Simulation summary

formula, symmetry, functional, computed band gap [eV], measured
Cu2GeS3, Cmc2_1, DFT (r2SCAN), 0.70, Cu2GeS3 (Cc): band gap 1.59 eV (exciton photoluminescence)
MgWO4, P2_12_12, r2SCAN+rVV10, 2.88, "MgWO4 (wolframite, monoclinic, P2/c): band gap 4.06 eV"